First-principles data

## orthorhombic MgSiN2 (Pna21), +3% uniaxial strain along [100]
PBEsol results
longest center-to-vertex distance in the N coordination polyhedron: 1.781 angstrom
mean transverse strain ε$_{trans}$: -0.777 %

## Mg$_2$NbTe$_2$ (P6$_3$/mmc), on the lattice of Mg2SbTe2
optB88-vdW results
remark: doubtful
D(E) averaged from about 0.2 eV below to about 0.2 eV above E$_F$: 1.740 states/eV per atom

## Al$_2$O$_3$ (R3m), +1.2% uniaxial strain along [0001]
rigid-ion Morse (force field) results
remark: without LO-TO splitting
highest optical phonon frequency at Γ: 878 cm^-1
experiment: unstrained Al2O3 (corundum, R-3c): highest zone-centre phonon 751 cm⁻¹ (ceramic, Raman backscattering)

## NbW2Mo2 (Fmm2), +1.5% biaxial strain in the (001) plane
PBEsol results
cell volume per atom: 16.1 Å³/atom

## rock-salt TiN (Fm-3m)
PBE results
C$_{44}$: 163.8 GPa
isotropic Poisson ratio (VRH): 0.227
longitudinal wave velocity of the polycrystalline aggregate: 9.883 km/s
shear sound speed (polycrystalline): 5.875 km/s
Debye temperature derived from elastic moduli: 911.0 K
experiment: C44 163 GPa (cubic), Poisson's ratio 0.222 (ceramic, hot isostatically pressed at 180 MPa, about 99.3% dense, vibrating discs), longitudinal speed of sound 9.4 km/s (Brillouin scattering), transverse speed of sound 5.72 km/s (Brillouin scattering), Debye temperature 636 K (B1, calorimetric, computed per mole of metal atoms only, low-temperature specific heat)

## MnNi$_3$F$_8$ (P2/m), -2.4% biaxial strain in the (001) plane
PBEsol results
net magnetic moment μ: 0.25 μB/atom

## Zr$_3$VC$_4$ (Pm$\bar{3}$m)
PBEsol results
cell volume per atom: 11.8 Å³/atom

## V$_2$SnGe (Pmmm), at 4 GPa
PBEsol results
cell volume per atom: 15.3 Å³/atom

## B-Ta$_2$O$_5$, +2.25% biaxial strain in the (010) plane
PBEsol results
hole conductivity effective mass (directional harmonic mean): 2.474 m_0
E$_{strained}$ − E$_{unstrained}$: 9.241 meV/atom
average in-plane stress (tensile positive): 5.912 GPa

## SnSSe, two-dimensional (2D) nanosheet, -1.5% uniaxial strain in its plane, at right angles to a shortest lattice vector
CHGNet 0.3.0 (machine-learned potential) results
E$_{strained}$ − E$_{unstrained}$: 0.591 meV/atom
uniaxial stress (tension positive): -0.284 N/m

## Co$_3$InO$_6$ (R3)
PBEsol results
hole conductivity effective mass (directional harmonic mean): 3.877 m_0

## Ni$_6$SbSe$_2$ (I4mm)
r²SCAN results
D(E) averaged from about 0.2 eV below to about 0.2 eV above E$_F$: 0.745 states/eV per atom

## ZrSe$_2$ (P$\bar{3}$m1), at 3 GPa
rev-vdW-DF2 results
cell volume per atom: 23.3 Å³/atom

## In$_3$Ga$_4$As$_7$ (R3m), on the lattice of In3Ga4P7
PBEsol results
calculated E$_g$: 0.25 eV

## ZrSnS$_2$Se$_2$ (C2), +3% uniaxial strain along [010]
PET-OMat-S (machine-learned potential) results
E$_{strained}$ − E$_{unstrained}$: 0.985 meV/atom
stress along the uniaxial loading direction (positive for tension): 0.334 GPa

## TaPtAl$_2$ (I4/mmm)
PET-OMat-S (machine-learned potential) results
formation energy: -0.31 eV atom⁻¹

## HfWO$_5$ (Pm), at 5 GPa
r²SCAN results
cell volume per atom: 12.4 Å³/atom

## Fe5Ni2 (C2/m), -1.2% biaxial strain in the (001) plane
PBE results
calculated E$_g$: 0.00 eV

## WReSTe$_3$ (P3m1)
PBE+D3(BJ) results
formation energy: -0.10 eV atom⁻¹

## Pb$_3$ZrTi$_2$O$_9$ (Pmm2), +1.5% biaxial strain in the (100) plane
LDA results
remark: doubtful
hole conductivity effective mass (directional harmonic mean): 0.487 m_0

## TaWNi6 (P-6m2)
PET-OMat-S (machine-learned potential) results
C$_{44}$: 75.04 GPa
isotropic Poisson ratio (VRH): 0.325
longitudinal wave velocity of the polycrystalline aggregate: 5.407 km/s
shear sound speed (polycrystalline): 2.756 km/s
Debye temperature derived from elastic moduli: 400.8 K

## CuBiBr$_2$I$_2$ (P2/m), at 3 GPa
PBE+D3(BJ) results
hole conductivity effective mass (directional harmonic mean): 0.799 m_0

## SnSe$_2$, two-dimensional (2D) nanosheet, +1.5% biaxial strain in its plane
PBEsol results
IP: 6.12 eV

## wurtzite CdTe (P6$_3$mc), started as wurtzite
MACE-MPA-0 (machine-learned potential) results
C$_{44}$: 9.92 GPa
isotropic Poisson ratio (VRH): 0.342
longitudinal wave velocity of the polycrystalline aggregate: 3.002 km/s
shear sound speed (polycrystalline): 1.472 km/s
Debye temperature derived from elastic moduli: 147.9 K
experiment: CdTe (cubic, F-43m): Debye temperature 160 K; CdTe (zincblende, F-43m): Poisson's ratio 0.41, longitudinal speed of sound 3.4 km/s (300 K), transverse speed of sound 1.7 km/s (300 K)

## Ni3Ag (Cmmm)
PBE results
cell volume per atom: 12.7 Å³/atom

## Ga$_4$Sb$_3$Bi (P$\bar{4}$3m), +2.4% biaxial strain in the (001) plane
PBE results
D(E) averaged from about 0.2 eV below to about 0.2 eV above E$_F$: 0.034 states/eV per atom
E$_{strained}$ − E$_{unstrained}$: 7.063 meV/atom
average in-plane stress (tensile positive): 1.542 GPa

## Cd$_2$Pd (I4/mmm)
PBEsol results
D(E) averaged from about 0.2 eV below to about 0.2 eV above E$_F$: 0.366 states/eV per atom
average Fermi velocity: 9.495 10⁵ m/s

## L10 NiPt (P4/mmm)
PBEsol results
cell volume per atom: 12.8 Å³/atom

## monoclinic LiYO$_2$, +1.2% biaxial strain in the (001) plane
PBE results
longest center-to-vertex distance in the Li coordination polyhedron: 2.021 angstrom
strain along the (001) plane normal: -1.048 %

## PdIn (P$\bar{3}$m1)
TPSS results
remark: doubtful
average Fermi velocity: 5.969 10⁵ m/s

## Th$_5$Sn$_3$ (P6$_3$/mcm)
PET-OMat-S (machine-learned potential) results
lowest q = 0 optical phonon frequency ν$_{opt}$ (minus sign if imaginary): 37.16 cm^-1

## InGaNSb (P3m1)
PET-OMAD-S (machine-learned potential) results
incompressibility: 68 GPa